Computed values

Task: estimate the r2SCAN+D3(BJ) result for the (010) surface plane of Bi3Sn2Au4 (space group #12) (8.4 Å thick).
Answer: calculated band gap 0.00 eV

Task: estimate the r²SCAN result for ZnAl2Se4 (space group I-42m).
Answer: calculated band gap 2.69 eV
Experiment gives ZnAl2Se4 (I-4) a band gap of 3.52 eV (at 13 K, by optical spectroscopy, on a single crystal).

Q: What does SOGGA11 give for BeSiP2 (space group #31)?
A: The calculated band gap is 0.00 eV.

Q: What does r²SCAN give for cubic NbC?
A: The calculated band gap is 0.00 eV.
Experiment gives it a band gap of 0 eV (a metal, no gap).

Task: estimate the HISS result for the (11-20) surface plane of AlCu6 (space group #166) (3.9 Å thick).
Answer: calculated band gap 0.00 eV

Q: What does PBEsol+DMFT give for Ni7Pd3 (space group #12)?
A: The calculated band gap is 0.00 eV.

Q: What does HSE give for the (11-20) surface plane of PdScSi (space group #187) (4.2 Å thick)?
A: The calculated band gap is 0.00 eV.
In the lab, bulk PdScSi (Pnma) shows a band gap of 0 eV (a metal, no gap).

Q: What does r²SCAN give for Cd2Hg2SeTeS2 (space group Cm)?
A: The calculated band gap is 0.00 eV.

Task: estimate the LDA result for Mg2Cu7Ca3 (space group #166).
Answer: calculated band gap 0.00 eV

Q: What does HSE give for the (11-20) surface of Ir2Co3Ag (space group P3m1) (8.0 Å film)?
A: The calculated band gap is 0.00 eV.

Task: estimate the HSE result for Rh2ZnGe (space group Fm-3m).
Answer: calculated band gap 0.00 eV

Q: What does HSE give for the (11-20) surface plane of PdRbF6 (space group #166) (3.9 Å thick)?
A: The calculated band gap is 0.00 eV.

Task: estimate the HSE result for NiCo6Ti5 (space group #71).
Answer: calculated band gap 0.00 eV

Q: What does GGA-PBEsol give for the (11-20) surface plane of La4N2O (space group #166) (9.1 Å thick)?
A: The calculated band gap is 0.00 eV.

Q: What does GGA-PBEsol give for Co3RbO6 (space group #12)?
A: The calculated band gap is 0.00 eV.

Q: What does GGA-PBEsol give for triclinic CuWO4 (space group P-1) (remark: not the ground state)?
A: The calculated band gap is 0.00 eV.
Experimentally, CuWO4 (P-1) has a band gap of 2.3 eV.